Calculated properties

formula, symmetry, system, theory, result, experimental value
Ba2SrLa2Cu2Ti3O15, Pma2, neutral O vacancy, r²SCAN+U, vacancy-induced change in total magnetic moment 0.18 μB, -
BeHgSi₂As₄, "I4̄, tetragonal", -, r²SCAN+rVV10, shear modulus of elasticity 47 GPa; Young's modulus E 117 GPa, -
Hf₃BN, "R3̄m, rhombohedral", -, r²SCAN, mean atomic volume 14.5 Å^3/atom, -
Ni3Rh3O8, P4332, -, r²SCAN, calculated density 6.85 g/cm3; energy relative to competing phases 35 meV per atom; atomization energy per atom 4.78 eV atom⁻¹; density of states at the Fermi energy 0.16 per eV per atom, -
TiAs₂, "Pnma, orthorhombic", -, r²SCAN, mean atomic volume 16.9 Å^3/atom, -
Cs₃YRu₄Si₂P₂, "Cmcm, orthorhombic", -, r²SCAN+rVV10, calculated density 4.19 g/cm3; energy relative to competing phases -2 meV per atom; atomization energy per atom 4.92 eV atom⁻¹; density of states at the Fermi energy 0.37 per eV per atom, -
CsCuAu₄, "Cmmm, orthorhombic", -, r²SCAN, mean atomic volume 22.2 Å^3/atom, -
K₂VO₃, "Cmce, orthorhombic", -, HSE06, calculated smallest direct gap 2.80 eV, -
Zr₂Ge(101) slab, "I4/mcm, tetragonal", -, r²SCAN, surface energy per unit area 1.96 J m⁻², -
MoTeO₆, "P2₁/c, monoclinic", -, r²SCANh, net spin moment 0.00 μ_B/atom, -
CsZnPH₄Br₄, "P2₁/c, monoclinic", -, "a hybrid's calculation of manganese's light (HSE06 ΔSCF on r²SCAN+U's structure, scaled to measurement)", emission energy Eem of Mn²⁺ 2.27 eV, -
InGa₂Hf₃Se₉, "P3̄1m, trigonal", -, r²SCAN+rVV10, mean atomic volume 25.6 Å^3/atom, -
CdZn4Se5, I-4, -, r²SCAN+rVV10, mean atomic volume 23.5 Å^3/atom, -
Ca₂GaO₂(BO₃), "Ima2, orthorhombic", -, HSE06, calculated VBM–CBM gap 4.88 eV, -
Mg3Sn3O6N2, R-3m, (02-21) surface, r²SCAN, surface energy per unit area 1.56 J m⁻², -
Sr2Sn, Fm-3m, -, r²SCAN, mean atomic volume 42.8 Å^3/atom, Sr2Sn (Pnma): volume 37.94 Å³/atom (diffraction)
BiInF₈(001) slab, "P1̄, triclinic", -, "HSE06, as a correction to r²SCAN+rVV10", HSE06 ionization potential 12.11 eV; electron affinity χ of the lowest-energy surface calculated with HSE06 7.66 eV, -
Na8GaAl4HSi6BO26F, P1, -, r²SCAN, mean atomic volume 13.3 Å^3/atom, -
Ta₂SiC, "P6₃/mmc, hexagonal", -, r²SCAN, net spin moment 0.00 μ_B/atom, -
Y15ThO24, R-3, -, r²SCAN, K0 148 GPa, -
CsHf₄Si₆Te₂, "Cmmm, orthorhombic", -, r²SCAN+rVV10, weighted surface energy of the Wulff shape 0.62 J m⁻²; Wulff area fraction of the main facet family 66 %; flatness of the equilibrium crystal habit 3.87; elongation of the equilibrium morphology 1.12; equilibrium crystal shape (ECS) sphericity Ψ 0.68; formation energy at a particle size of 5 nm -0.602 eV atom⁻¹, -
Ta₂Mo₁₁As₄, "C2/m, monoclinic", -, r²SCAN, calculated VBM–CBM gap 0.00 eV, -
TiGe, Fm-3m, -, r²SCAN, mean formation energy of a set of vacancies 2.33 eV, -
Sr₄Bi₂O, "I4/mmm, tetragonal", -, r²SCAN, calculated density 5.88 g/cm3; energy relative to competing phases -65 meV per atom; atomization energy per atom 3.79 eV atom⁻¹, -